## ZrTaGaC (space group P-6m2)
PET-OMat-S (machine-learned potential) results
S-wave velocity of the polycrystalline material: 3.151 km s⁻¹
Debye temperature derived from elastic moduli: 415.6 K

## magnesium titanium trioxide (space group R32), ordering with R32 symmetry, 12% of pairs unlike
MACE-MPA-0 (machine-learned potential) results
S-wave velocity of the polycrystalline material: 3.298 km s⁻¹
Debye temperature derived from elastic moduli: 492.7 K
observed: MgTiO3 (R-3): Debye temperature 687 K (from elastic constants, from the density and sound velocities measured by Liebermann); MgTiO3 (ilmenite structure, R-3): transverse speed of sound 4.49 km/s (polycrystal)

## Ta3Ag (space group Cmmm), at 8 GPa
DFT-PBEsol results
S-wave velocity of the polycrystalline material: 2.063 km s⁻¹
Debye temperature derived from elastic moduli: 270.5 K

## Ag2HgGeSe2Te2 (space group P1)
PET-OMAD-S (machine-learned potential) results
S-wave velocity of the polycrystalline material: 1.179 km s⁻¹
Debye temperature derived from elastic moduli: 129.7 K

## YIn3AlN5 (space group Imm2)
DFT-r2SCAN results
S-wave velocity of the polycrystalline material: 2.898 km s⁻¹
Debye temperature derived from elastic moduli: 393.9 K

## Cu4MnTe4 (space group I-42m)
DFT-PBEsol results
S-wave velocity of the polycrystalline material: 1.792 km s⁻¹
Debye temperature derived from elastic moduli: 212.8 K

## KGaSiS4 (space group C2)
SevenNet-l3i5 (machine-learned potential) results
S-wave velocity of the polycrystalline material: 1.869 km s⁻¹
Debye temperature derived from elastic moduli: 208.9 K

## Cd2SnSe3S (space group Cc)
PET-OMAD-S (machine-learned potential) results
S-wave velocity of the polycrystalline material: 1.498 km s⁻¹
Debye temperature derived from elastic moduli: 165.1 K

## TaPt6Ga (space group Cmmm)
MACE-MPA-0 (machine-learned potential) results
S-wave velocity of the polycrystalline material: 2.077 km s⁻¹
Debye temperature derived from elastic moduli: 278.5 K

## HfPtGe (space group P63mc)
DFT-PBEsol results
S-wave velocity of the polycrystalline material: 2.137 km s⁻¹
Debye temperature derived from elastic moduli: 275.8 K

## Ag2ZnBr2I2 (space group P1)
GFN1-xTB (tight binding) results
S-wave velocity of the polycrystalline material: 1.130 km s⁻¹
Debye temperature derived from elastic moduli: 116.2 K

## ordered BeCdSe1.5Te0.5 (space group C2)
DFT-PBEsol results
S-wave velocity of the polycrystalline material: 2.234 km s⁻¹
Debye temperature derived from elastic moduli: 261.1 K

## SrNi2Ga2 (space group P4/nmm)
DFT-PBEsol results
S-wave velocity of the polycrystalline material: 1.962 km s⁻¹
Debye temperature derived from elastic moduli: 254.9 K

## Cs3CuGe4 (space group Pmmn)
DFT-PBEsol results
S-wave velocity of the polycrystalline material: 1.453 km s⁻¹
Debye temperature derived from elastic moduli: 148.6 K

## ordered MnRu2Si0.5Ge0.5 (space group P4/mmm), constrained to the Mn2Co4SiGe lattice
DFT-PBEsol results
S-wave velocity of the polycrystalline material: 4.159 km s⁻¹
Debye temperature derived from elastic moduli: 623.2 K

## Ni8Mg (space group I4/mmm), constrained to the Ni8Al lattice
DFT-PBEsol results
S-wave velocity of the polycrystalline material: 3.420 km s⁻¹
Debye temperature derived from elastic moduli: 517.9 K

## ordered Mg0.25Hg0.25Zn0.5Te0.25Se0.75 (space group Cc)
PET-OMAD-S+D3(BJ) (machine-learned potential) results
S-wave velocity of the polycrystalline material: 1.730 km s⁻¹
Debye temperature derived from elastic moduli: 197.5 K

## SrCaTeO5 (space group Cm)
DFT-r2SCAN results
S-wave velocity of the polycrystalline material: 2.180 km s⁻¹
Debye temperature derived from elastic moduli: 292.6 K

## Mg5CuNi2O8 (space group P4/mmm)
DFT-r2SCAN results
remark: doubtful
S-wave velocity of the polycrystalline material: 4.852 km s⁻¹
Debye temperature derived from elastic moduli: 764.0 K

## PtNi3S6 (space group R32)
PET-OMat-S (machine-learned potential) results
S-wave velocity of the polycrystalline material: 2.676 km s⁻¹
Debye temperature derived from elastic moduli: 357.5 K

## Y2PdMn3Al4 (space group P-4m2)
DFT-PBEsol results
S-wave velocity of the polycrystalline material: 2.438 km s⁻¹
Debye temperature derived from elastic moduli: 312.5 K

## ordered In0.25Ga0.75N (space group Pmm2)
DFT-r2SCAN results
S-wave velocity of the polycrystalline material: 3.813 km s⁻¹
Debye temperature derived from elastic moduli: 546.6 K

## ordered Cd0.25Zn0.75S0.5Se0.5 (space group Pmm2)
DFT-PBEsol results
S-wave velocity of the polycrystalline material: 2.294 km s⁻¹
Debye temperature derived from elastic moduli: 273.0 K

## FeGa5 (space group I4/mcm)
DFT-r2SCAN results
S-wave velocity of the polycrystalline material: 2.514 km s⁻¹
Debye temperature derived from elastic moduli: 331.0 K

## RuAl2 (space group Pnma)
DFT-r2SCAN results
S-wave velocity of the polycrystalline material: 3.906 km s⁻¹
Debye temperature derived from elastic moduli: 539.3 K
observed: RuAl2 (orthorhombic TiSi2 type, Fddd): Debye temperature 520 K (ceramic, from elastic constants, ultrasonic pulse echo)

## Tl2YBiS4 (space group Imma)
PET-OMAD-S (machine-learned potential) results
S-wave velocity of the polycrystalline material: 1.711 km s⁻¹
Debye temperature derived from elastic moduli: 196.0 K

## FrLiHgSe2 (space group I-4m2)
DFT-PBEsol results
S-wave velocity of the polycrystalline material: 1.472 km s⁻¹
Debye temperature derived from elastic moduli: 159.8 K

## TaMnPd6 (space group P4/mmm), under 10 GPa pressure
DFT-r2SCAN results
S-wave velocity of the polycrystalline material: 2.839 km s⁻¹
Debye temperature derived from elastic moduli: 389.1 K

## KAlTe2 (space group I4/mcm)
DFT-PBEsol results
S-wave velocity of the polycrystalline material: 1.781 km s⁻¹
Debye temperature derived from elastic moduli: 186.7 K

## infinite-layer nickelate GdNiO2
DFT-r2SCAN results
S-wave velocity of the polycrystalline material: 3.003 km s⁻¹
Debye temperature derived from elastic moduli: 437.6 K

## MgZrRuRh (space group P-42m)
PET-MAD-S 1.6 (machine-learned potential) results
S-wave velocity of the polycrystalline material: 3.034 km s⁻¹
Debye temperature derived from elastic moduli: 399.1 K

## Co2MnGa (space group Pm-3m)
PET-OMat-S (machine-learned potential) results
S-wave velocity of the polycrystalline material: 3.115 km s⁻¹
Debye temperature derived from elastic moduli: 456.0 K
observed: Co2MnGa (L21 full Heusler, Fm-3m): Debye temperature 360 K (single crystal, calorimetric, specific heat)